Calculated properties

formula & space group & system & theory & remark & volume per atom [Å³/atom] & experimental value \\
\hline
Zr$_2$VIn & P4/mmm, tetragonal & - & PET-OMat-S (machine-learned potential) & - & 20 & - \\
CuBC$_4$N$_4$ & P$\bar{4}$3m, cubic & biaxial ε$_∥$ = -1.6%, (001) plane & PBEsol & - & 15 & - \\
Ga$_2$AlP$_3$ & I$\bar{4}$m2, tetragonal & biaxial ε$_∥$ = +1%, (001) plane & GFN1-xTB (tight binding) & - & 22 & - \\
HfO$_2$ & Pa$\bar{3}$, cubic & - & HISS & - & 11 & HfO2 (P21/c): volume = 11.53 Å³/atom (diffraction) \\
Co$_2$Ni & P$\bar{3}$m1, trigonal & - & PBEsol & - & 10 & - \\
BaNi$_2$Sn$_2$O$_7$ & I4/mmm, tetragonal & - & SevenNet-0 (machine-learned potential) & not the ground state & 13 & - \\
ordered MgSe$_{0.5}$Te$_{0.5}$ & P3m1, trigonal & - & mBEEF & - & 30 & - \\
AgBr3 & R-3m & - & PET-OMAD-S (machine-learned potential) & - & 30 & - \\
FrKI$_2$ & R$\bar{3}$m, rhombohedral & biaxial ε$_∥$ = -1.5%, (0001) plane & BEEF-vdW & - & 55 & - \\
V$_2$SiO$_5$ & I4$_1$/amd, tetragonal & [001] axis strained uniaxially by -3% & r2SCAN & - & 11 & - \\
ordered CaS$_{0.75}$Se$_{0.25}$ & P4/mmm, tetragonal & 1 GPa & r²SCAN+SOC & - & 23 & - \\
HfNbNiSi$_3$ & Amm2, orthorhombic & - & HSE06 & - & 15 & - \\
Pb$_4$CdSTe$_4$ & R$\bar{3}$m, rhombohedral & [1$\bar{1}$00] axis strained uniaxially by +3% & TM & - & 31 & - \\
Ta5V & P4/mmm & - & MS-PBEl & - & 17 & - \\
ZrNbRu$_2$ & Fm$\bar{3}$m, cubic & - & r2SCAN & - & 16 & - \\
Si$_5$C & Imm2, orthorhombic & 1.5 GPa & Tersoff (force field) & doubtful: it relaxed to a cell whose proportions differ from the given one's by over 8% & 16 & - \\
Na$_2$PbSb$_2$ & Ibam, orthorhombic & - & r2SCAN & - & 35 & - \\
zinc-blende MgSe & F-43m & - & PBEsol & - & 26 & - \\
YGaN$_2$ & P$\bar{4}$m2, tetragonal & - & PBEsol & - & 14 & - \\
Mg$_2$Cd$_3$ZnO$_6$ & C2, monoclinic & - & HSE06 & - & 17 & - \\
orthorhombic SiS2 & Ibam & -2.25% uniaxial strain along [010] & r²SCAN+D4 & - & 24 & unstrained SiS2 (Ibam): volume = 24.65 Å³/atom (diffraction) \\
HfTe & I4$_1$md, tetragonal & - & PET-OMat-S (machine-learned potential) & - & 24 & - \\
WSnS$_2$Se$_2$ & R3m, rhombohedral & - & r²SCAN+rVV10 & - & 22 & - \\
SrIrIn2 & Cmcm & - & r²SCAN+rVV10 & - & 24 & - \\
stannite Cu2ZnGeSe4 & I-42m & - & HSE03 & - & 22 & volume = 21.73 Å³/atom (diffraction) \\
ordered In$_{0.5}$Ga$_{0.5}$BN$_2$ & I$\bar{4}$2m, tetragonal & [001] axis strained uniaxially by -0.8% & r2SCAN & - & 9 & - \\
tetragonal SrCuO$_2$ & - & biaxial ε$_∥$ = +1.6%, (001) plane & HSE06 & - & 14 & - \\
β-V$_2$N & - & - & r2SCAN & - & 10 & - \\
MoRu$_3$RhAl$_3$ & Amm2, orthorhombic & - & BLYP & - & 14 & - \\
Hf$_4$ZnN$_2$S & P$\bar{6}$m2, hexagonal & - & MACE-MPA-0 (machine-learned potential) & - & 15 & - \\
Zr$_4$O & Pm$\bar{3}$m, cubic & - & r²SCAN+SOC & - & 19 & - \\
ordered CuGa$_{0.5}$Al$_{0.5}$Se$_{0.5}$S$_{1.5}$ & P1, triclinic & - & PET-OMAD-S+D3(BJ) (machine-learned potential) & - & 18 & - \\